DFT results

With DFT-r2SCAN, we obtain for B2 PdBe a r2SCAN resistivity of a square wire of width 8 nm at 300 K of 24.2 uOhm cm.

Calculations on KCdScTe3 in #63 with DFT-PBEsol yield a ΔEf of -0.93 eV atom⁻¹.

Calculations on Bi2O2(TeO3) in Aem2 with r2SCAN+D4 (remark: without LO-TO splitting) yield a maximum zone-center phonon frequency (no LO-TO splitting) of 767 cm⁻¹. Measurements on Bi2O2(TeO3) (Aem2) find a highest zone-centre phonon of 762 cm⁻¹ (nanostructure, 20 nm, Raman).

With a calculation of effective masses (r2SCAN on HSE06's structure, without spin-orbit coupling), we obtain for ordered GaGe0.5Si0.5S in #11 a ⟨mh*⟩ of 0.35 m0, a DOS effective mass of electrons mde of 0.25 m0, an electron effective mass in the lightest direction of 0.20 m0, an electron effective mass in the heaviest direction of 0.45 m0, an energy of the next band above the CBM at the same k-point, relative to the CBM of 0.60 eV and a hole density-of-states effective mass of 1.00 m0.

With DFT-r2SCAN, we obtain for Fe2BeSi in #123 a cell volume per atom of 9.9 Å³/atom.

Calculations on RbCu3S2 in #164 with r2SCAN+rVV10 yield a cell volume per atom of 23.9 Å³/atom.

With DFT-r2SCAN, we obtain for La2Si6O15 in #167 a density of 3.64 g/cc and a cohesive energy (E_coh) of 6.63 eV atom⁻¹.

With r2SCAN+rVV10, from the Fermi surface, we obtain for La3Cu4P4O2 in #139 a mean plasma energy ħω_p of 2.71 eV.

With DFT-r2SCAN, we obtain for Co4Cu3Be2Al3 in #123 a ΔEf of -0.30 eV atom⁻¹.

With DFT-r2SCAN, we obtain for BaAuGa in #194 a magnetic moment of 0.14 μ_B/atom.

Calculations on tolovkite (IrSbS) in #198 with r2SCAN+rVV10 yield a DOS effective mass of electrons mde of 6.59 m0, an electron effective mass in the lightest direction of 1.60 m0, an electron effective mass in the heaviest direction of 1.60 m0, an energy of the next band above the CBM at the same k-point, relative to the CBM of 0.30 eV, a hole density-of-states effective mass of 2.81 m0 and a minimum eigenvalue of the hole effective-mass tensor of 0.54 m0.

With DFT-r2SCAN, we obtain for BaHgGe in #187 a ΔEf of -0.60 eV atom⁻¹.

Calculations on La7Lu in #225 with r2SCAN+rVV10 yield a density of 6.81 g/cc, a cohesive energy (E_coh) of 4.26 eV atom⁻¹ and a density of states at the Fermi level of 1.40 per eV per atom.

With DFT-r2SCAN, we obtain for CsNaCdO2 in #119 an effective hole mass mh* along the direction of largest mass of 5.20 m0, a hole density-of-states effective mass of 9.23 m0, a separation ΔE between the top valence band and the next lower band at the hole band edge of 0.33 eV and a smallest energy separation to the next band among states near the valence band maximum of 0.10 eV.

With DFT-HSE06, we obtain for Sr3As10P4 in #14 a calculated minimum vertical gap between the valence and conduction bands of 1.96 eV.

Calculations on Co2ZrIn in #225 with DFT-r2SCAN yield a largest atomic magnetic moment of 1.46 μ_B, a spontaneous magnetization of 0.00 T, a modulus of the electron spin polarization P(EF) of 0.0 % and a lowest energy among non-FM spin configurations, referenced to FM of -115 meV per magnetic atom.

With a learned potential, at 300 K with vibrations, on a structure that the potential relaxed and DFT didn't, we obtain for Y3Rh in #62 a MLIP atomic volume at 300 K with phonon contributions of 26.90 Å³/atom.

Calculations on RbSbP2S6 in P21 with r2SCAN+rVV10 yield a max. k_t² of 4.7 %, a maximum longitudinal piezoelectric strain coefficient of 20.2 pC/N, a largest e33 over all crystal orientations of 0.84 C m⁻², a largest transverse piezoelectric stress coefficient e31,f of a film clamped in plane of 0.58 C m⁻², a g33,max of 87.7 mV m/N and a maximum energy harvesting figure of merit e31,f²/ε of 2.0 GPa.

With DFT-r2SCAN, we obtain for KPdP in P4/mmm a magnetic moment of 0.00 μ_B/atom.

With DFT-r2SCAN, we obtain for 2H-SiC a dh of 0.1 pC/N, a minimum principal piezoelectric strain coefficient for a field along the polar axis of -0.2 pC/N, a maximum shear piezoelectric coefficient of 0.7 pC/N and a highest piezoelectric coupling k² for thickness-shear vibration of 0.1 %.

With G₀W₀@r2SCAN, before the exciton, we obtain for cubic Na3PS4 a one-shot GW bandgap before subtracting the exciton binding energy of 4.38 eV.

Calculations on (SCl2)(I2) in C2/c with rev-vdW-DF2 yield a ΔEf of -0.10 eV atom⁻¹.

With DD-r2SCANH with spin-orbit coupling, we obtain for AgC4N3 in #43 a DD-r²SCANH Eg(min. direct) − Eg(fundamental) of 0.22 eV.

Calculations on ScNb3Ru4 in #229 with DFT-r2SCAN yield a magnetic moment of 0.00 μ_B/atom.